Simulation summary

formula, symmetry, case, method, volume [Å³/atom], experiment
ordered Sr0.5Ca0.5RuSi0.5Ge0.5, P4mm, -, r²SCAN, 21.6, -
TaAlCa2O6, R-3, -, r²SCAN, 11.1, -
Mo2Ta5, R-3m, -, PBEsol, 16.9, -
MgLa2Y, P4mm, +0.8% biaxial strain in the (001) plane, MACE-MPA-0 (machine-learned potential), 32.7, -
SnMgPbS3, Imm2, -, HSE06, 23.1, -
Nb2TaC3, P-62c, -, PBEsol, 11.9, -
fluorite-type lutetium dihydride, -, -, PBEsol, 10.2, volume 10.62 Å³/atom (diffraction)
CaHN, Pnma, -, PBEsol, 11.0, -
ordered Cd0.4Zn0.6Te, I-4m2, -, r²SCAN, 31.1, -
ScGaAl2N4, Pm, at 8 GPa, r²SCAN, 11.1, -
PdPtTi2Si2, Pmn21, -, r²SCAN, 14.7, -
Zn3Si, Pmm2, -, PET-MAD-S 1.6 (machine-learned potential), 14.9, -
InNb4B2P, P-6m2, -, LDA, 14.8, -
K2HfH6, P-62m, +1% biaxial strain in the (0001) plane, PET-MAD-S 1.6 (machine-learned potential), 12.5, -
ordered Na1.5Li0.5SnO3, P1, -, r²SCAN, 13.9, -
ordered PtSe0.25S0.75, I-42m, -, PBEsol, 19.0, -